Calculated properties

formula & symmetry & case & functional & average volume per atom [Å^3/atom] & observed \\
\hline
Ba$_{3}$ZrTi$_{2}$O$_{9}$ & Pmm2, #25 & uniaxial strain ∥ [001]: -2% & PET-OMAD-S (machine-learned potential) & 13.3 & - \\
Ge$_{3}$Si & P3m1, #156 & +2.4% biaxial strain parallel to (0001) & MACE-MPA-0 (machine-learned potential) & 23.6 & - \\
TaNbCo6 & P4/mmm & - & PBE & 12.0 & - \\
PtAs$_{2}$ & Pa$\bar{3}$, #205 & - & r2SCAN & 18.1 & volume = 17.70 Å³/atom (diffraction) \\
BiVO2Se2 & Cmmm & - & MACE-MPA-0 (machine-learned potential) & 19.6 & - \\
Sn2CSe6 & C222 & at 4.5 GPa & PBEsol & 28.8 & - \\
perovskite SrMoO$_{3}$ & Pm$\bar{3}$m, #221 & - & PBE & 12.8 & - \\
K$_{2}$MnF$_{4}$ & I4/mmm, #139 & - & PET-OMat-S (machine-learned potential) & 17.3 & - \\
TlAsGe$_{2}$N$_{4}$ & I$\bar{4}$, #82 & P = 2 GPa & MACE-MPA-0 (machine-learned potential) & 14.1 & - \\
FePdNi2 & R3m & -1% uniaxial strain along [0001] & PBEsol & 11.8 & - \\
TaNbC2 & P4/mmm & at 5 GPa & PBEsol & 10.8 & - \\
Na$_{9}$Sn$_{4}$ & Cmcm, #63 & +1% biaxial strain parallel to (001) & r2SCAN & 28.5 & unstrained Na9Sn4 (Cmcm): volume = 28.99 Å³/atom (diffraction) \\
AlInGa6As8 & #121 & - & LDA & 22.8 & - \\
WSTe & Pm, #6 & - & PBE+D3(BJ) & 20.9 & - \\
MgCd$_{3}$Zn$_{2}$Te$_{6}$ & P3m1, #156 & - & PBEsol & 32.0 & - \\
CsAgF$_{3}$ & I4/mcm, #140 & +0.8% biaxial strain parallel to (001) & PBEsol & 17.4 & unstrained CsAgF3 (I4/mcm): volume = 17.94 Å³/atom (diffraction) \\
Sn$_{4}$S$_{7}$Se & Cm, #8 & - & LDA & 21.9 & - \\
Re$_{3}$MoO$_{12}$ & I4mm, #107 & P = 6 GPa & PBEsol & 12.9 & - \\
Ni$_{3}$Al$_{4}$ & C2/m, #12 & uniaxial strain ∥ [010]: +0.5% & PBEsol & 14.0 & - \\
In$_{4}$Se$_{3}$S & P3m1, #156 & - & r2SCAN+D3(BJ) & 28.7 & - \\
A-type Gd$_{2}$O$_{3}$ & - & -0.5% biaxial strain parallel to (0001) & PBEsol & 13.8 & unstrained Gd2O3 (Ia-3): volume = 15.70 Å³/atom (diffraction) \\
GeSi5 & I-4m2 & -1% biaxial strain in the (110) plane & Tersoff (force field) & 20.2 & - \\
LuAuGe & P63mc & +1.5% uniaxial strain along [11-20] & PET-OMat-S (machine-learned potential) & 20.4 & unstrained LuAuGe (P63mc): volume = 19.68 Å³/atom (diffraction) \\
zinc blende ZnS & - & -1% biaxial strain parallel to (001) & CHGNet 0.3.0 (machine-learned potential) & 20.1 & unstrained ZnS (F-43m): volume = 19.78 Å³/atom (diffraction) \\
HfZrS$_{2}$Se$_{2}$ & P1, #1 & P1 ordering, 67% unlike pairs & PBE & 32.5 & - \\
lonsdaleite-type Sn & - & - & LDA & 34.2 & Sn (I41/amd): volume = 27.06 Å³/atom (298 K, diffraction) \\
MgTl$_{2}$As$_{2}$ & R$\bar{3}$m, #166 & - & PET-MAD-S 1.6 (machine-learned potential) & 26.2 & - \\
BaSrTi2Se6 & P4/mmm & at 8 GPa & PBE & 23.2 & - \\
GeSnSTe & P4/mmm & at 1 GPa & PBE & 26.0 & - \\
Ruddlesden-Popper Ba$_{2}$SnO$_{4}$ & I4/mmm, #139 & - & PET-OMAD-S+D3(BJ) (machine-learned potential) & 15.9 & volume = 16.17 Å³/atom (diffraction) \\
Pb4SSeTe2 & C2/m & -0.75% uniaxial strain along [100] & GFN1-xTB (tight binding) & 27.0 & - \\
chalcopyrite CuInSe$_{2}$ & I$\bar{4}$2d, #122 & uniaxial strain ∥ [001]: -2% & MACE-MPA-0+D3(BJ) (machine-learned potential) & 24.3 & unstrained CuInSe2 (I-42d): volume = 24.26 Å³/atom (diffraction) \\